{"compound": "GaIn₃S₂SeTe", "space_group": "P3m1", "system": "superlattice, 1/1 stacking", "method": "PET-OMat-S+D3(BJ) (machine-learned potential)", "shear modulus (VRH average) [GPa]": 16.09, "isotropic Young's modulus in the Voigt–Reuss–Hill (VRH) scheme [GPa]": 40.82, "single-crystal elastic constant C11 [GPa]": 70.74, "single-crystal elastic constant C12 [GPa]": 23.59, "single-crystal elastic constant C13 [GPa]": 12.95, "single-crystal elastic constant C33 [GPa]": 38.85}
{"compound": "Bi₂Se₃", "system": "two-dimensional structure, parallel-stacked bilayer, Se on top of Bi", "method": "HSE06", "electron affinity χ [eV]": 4.89}
{"compound": "calcite-type AlBO3", "space_group": "R-3c", "method": "HSE06@PBE", "calculated bandgap energy [eV]": 7.98}
{"compound": "PbCl2", "system": "sheet", "method": "LDA", "electron affinity χ [eV]": 4.35}
{"compound": "AgAuCo₄Zn₂", "space_group": "P2₁/m", "system": "superlattice, 2/2 stacking", "method": "LDA", "magnetic moment per atom [μ_B/atom]": 0.66}
{"compound": "AlAsInP", "space_group": "Pm", "method": "PBE", "volume [Å^3/atom]": 24.9}
{"compound": "CoIr", "space_group": "P3̄m1", "system": "superlattice, 2/2 stacking", "method": "WC", "magnetic moment per atom [μ_B/atom]": 0.80}
{"compound": "Mg2Zn2SSeTe2", "space_group": "P4mm", "system": "1 + 1 superlattice", "method": "r²SCAN+D4", "density of states N(E) averaged over approximately EF ± 0.4 eV [states/eV per atom]": 0.096}
{"compound": "BiSbSe3", "system": "sheet, two layers, turned 180°, Se over Bi", "method": "HSE06", "calculated bandgap energy [eV]": 0.75}
{"compound": "Ge₂O₈SiSn", "space_group": "P1", "system": "superlattice, 1/1 stacking", "method": "RPBE", "orientationally averaged effective hole mass (harmonic average) [m_e]": 3.734}
{"compound": "AsMn₂Sb", "space_group": "P6̄m2", "system": "superlattice, 3/3 stacking", "method": "PBEsol", "magnetic moment per atom [μ_B/atom]": 1.31}
{"compound": "Br₂Ni", "system": "two-dimensional structure, parallel-stacked bilayer, Br on top of Ni", "method": "PBE", "E_vac − E_VBM [eV]": 5.89}
{"compound": "GeHfO₈SiZr", "space_group": "P2", "system": "superlattice, 2/2 stacking", "method": "PBEsol", "average distance between Zr and its 8 nearest neighbours [Å]": 2.197, "average distance between Hf and its 8 nearest neighbours [Å]": 2.180}
{"compound": "GaSbSe3", "space_group": "Cc", "method": "RPBE", "electron band mass [m_e]": 0.57}
{"compound": "HCdOCl", "space_group": "P63mc", "method": "PBE", "electron band mass [m_e]": 0.31}
{"compound": "CCr₄N₃", "space_group": "Cmmm", "method": "MACE-MPA-0 (machine-learned potential)", "remark": "not the ground state", "volume [Å^3/atom]": 8.2}
{"compound": "CsCl-type AgLi", "space_group": "Pm3̄m", "method": "PBEsol", "ΔEf [eV/atom]": -0.18}
{"compound": "Re2Mo2S2Se5Te", "space_group": "P3m1", "system": "4 + 4 superlattice", "method": "PBE+D3(BJ)", "volume [Å^3/atom]": 19.2}
{"compound": "BiSbSe2Te", "system": "sheet", "method": "PET-MAD-S 1.6+D3(BJ) (machine-learned potential)", "ΔEf [eV/atom]": -0.22}
{"compound": "fcc Ir", "space_group": "Fm-3m", "method": "PBEsol", "D_calc [g cm⁻³]": 22.67, "nearest-neighbor distance averaged over all atoms [Å]": 2.711, "a [Å]": 3.833, "average distance between Ir and its 12 nearest neighbours [Å]": 2.711, "experimental value": "density = 22420 kg/m³ (fcc, 290 K), a = 3.839 Å (fcc, synthetic)"}
{"compound": "BiSbSeTe₂", "system": "two-dimensional structure, 180°-twisted bilayer, Te-on-Se stacking", "method": "PBE+D3", "remark": "doubtful", "E_vac − E_VBM [eV]": 5.71}
{"compound": "SSeW", "system": "two-dimensional structure, parallel-stacked bilayer, S on top of W", "method": "HSE06@PBE", "calculated bandgap energy [eV]": 1.57}
{"compound": "KNbO₃", "space_group": "P4mm", "method": "MACE-MPA-0 (machine-learned potential)", "volume [Å^3/atom]": 13.7, "experimental value": "volume = 12.98 Å³/atom (diffraction)"}
{"compound": "Ti2WMoSi4", "space_group": "Pmm2", "method": "PBEsol", "calculated bandgap energy [eV]": 0.00}